## Y3Ni4As4 in Immm
optB88-vdW results
DOS within ~0.4 eV of E_F: 0.543 states/eV per atom

## SiO2 in Ama2, at 16 gigapascals
Vashishta (force field) results
V/N: 10 Å³/atom
observed: SiO2 (P3221) at ambient pressure: volume = 12.58 Å³/atom (298 K, diffraction)

## Sc5LuSe4Te4 in P-1
PBEsol results
theoretical band gap: 0.0 eV

## ZrIr2Au in P4/mmm
v2-sregTM results
DOS within ~0.2 eV of E_F: 0.757 states/eV per atom
mean carrier speed at the Fermi energy: 3.346 10⁵ m/s